According to WC, AsGa₂BN₄ (No. 6) has a calculated minimum direct energy gap of 1.611 eV.
At the PET-OMat-S (machine-learned potential) level, Nd2Ru3Fe3Si4 (P2/m) (remark: without LO-TO splitting) shows a highest optical phonon frequency at Γ of 428 1/cm.
According to r2SCAN, wurtzite ZnO (P63mc) has an average volume per atom of 11.8 Å³ per atom. When it is measured, the volume is 11.90 Å³/atom (293 K, diffraction).
At the PBEsol0 level, Al₂TiYO₆ (No. 121) (fixed YLuAl₂O₆ cell) shows a magnetic moment per atom of 0.10 Bohr magnetons per atom.
According to PBE+D3(BJ), AuSbAsBr (R3m) has a calculated energy band gap of 0.00 eV.
According to PBE+D3(BJ), Hg4Te3Se (P-43m) (+1.6% uniaxial strain along [110], other dimensions held) has a calculated energy band gap of 0.00 eV.
At the PBE level, Al₂Ta₃Ti₃C₄ (No. 156) (+0.5% isotropic strain within the (101̄0) plane) shows an average volume per atom of 13.1 Å³ per atom.
According to PET-OMat-S (machine-learned potential), ordered Sn₀.₂Ge₀.₄Si₀.₄ (No. 160) has an E_form of 0.10 eV atom⁻¹.
According to PBEsol, RbH (Fm-3m) (on the lattice of CsH) has a calculated energy band gap of 2.77 eV. When unstrained RbH (Fm-3m) is measured, the optical gap is 4.91 eV (at an unstated temperature, by optical transmission).
At the PBEsol level, Ni₃IrSi₄ (No. 9) ([001] axis strained by +1.6%, remaining dimensions unchanged) shows a N(E) within ~0.4 eV of EF of 0.274 states/eV per atom, an E_strain of 3.116 meV atom⁻¹ and a uniaxial normal stress (compression negative) of 5.030 GPa.
According to r2SCAN, AlSc₂YN₄ (No. 160) has a conduction-band effective mass of 0.30 m_e.
At the LDA level, laurite (ruthenium disulfide) shows an average volume per atom of 14.4 Å³ per atom. When RuS2 (Pa-3) is measured, the volume is 14.72 Å³/atom (diffraction).
At the PBE level, Ni₃CoHf₂Si₄ (No. 21) (-0.75% isotropic strain within the (100) plane) shows an average volume per atom of 13.5 Å³ per atom.
At the rigid-ion Morse (force field) level, ordered Sn₀.₅Si₀.₅O₂ (No. 31) shows an average volume per atom of 10.1 Å³ per atom.
At the PBEsol level, cubic strontium fluoride (No. 225) (+2.4% isotropic strain within the (110) plane) shows an E_strain of 6.094 meV atom⁻¹ and a mean in-plane stress (negative in compression) of 2.793 GPa.
According to PBEsol, MnKCsF₄ (No. 107) has an average volume per atom of 18.1 Å³ per atom.
At the rVV10 level, PbSiCSn (No. 160) (fixed GeSiCSn cell) shows a calculated energy band gap of 0.00 eV.
According to r2SCAN, VNbTa₄N₆ (No. 174) (external pressure of 5 GPa) has a ΔV/V0 of -1.566 %.
At the revTPSS level, Nb₂Sn₂Pb₄O₁₃ (No. 44) shows a calculated minimum direct energy gap of 1.947 eV.
At the HSE06 level, AuInAsCl (R3m) shows a calculated energy band gap of 0.92 eV.
At the AM05 level, SnIn₂Au₃ (No. 12) shows an E_form of -0.05 eV atom⁻¹.
At the HSE06@PBE level, ordered In₀.₅Ga₀.₅S₀.₂₅Se₀.₇₅ (No. 156) (under uniaxial strain of +1.5% in the [11̄00] direction) shows a calculated minimum direct energy gap of 0.886 eV.
According to PBE+U, Cs2Mn6O7 (P42/mnm) has an E_form of -1.82 eV atom⁻¹.
According to LDA, TaTiC₂ (No. 166) has a DOS at EF of 0.298 states/eV per atom and a ⟨vF⟩ of 7.263 10⁵ m/s.